Calculated properties

monoclinic SnVS4 (C2/m, monoclinic), sheet, 2-layer-thick film
functional: r2SCAN+rVV10
largest spin moment on one atom: 1.191 μB

monoclinic Co4Pt2PdNiO8 (C2/m, monoclinic)
functional: PBE
remark: doubtful
largest spin moment on one atom: 0.510 μB

orthorhombic Ti3WO8 (Cmmm, orthorhombic)
functional: PBE
largest spin moment on one atom: 0.137 μB

orthorhombic Cu2FeSnS4 (copper iron tin sulphide) (Fmm2, orthorhombic)
functional: r2SCAN
largest spin moment on one atom: 3.231 μB

rhombohedral CuCrS2 (copper chromium disulfide) (R3m, rhombohedral)
functional: PBEsol
largest spin moment on one atom: 2.815 μB
measured: ordered moment 2.37 μB (for Cr, by neutron diffraction)

α-bismuth iron oxide
functional: LDA
remark: not the ground state
largest spin moment on one atom: 3.266 μB
measured: ordered moment 3.9 μB (for Fe, give or take 0.2, including the spin that spreads onto neighbouring oxygen, at 5 K, by inelastic neutron scattering, on a single crystal)

eskolaite (chromic oxide)
functional: PBEsol
largest spin moment on one atom: 2.109 μB
measured: ordered moment 2.48 μB (for Cr, by spherical neutron polarimetry)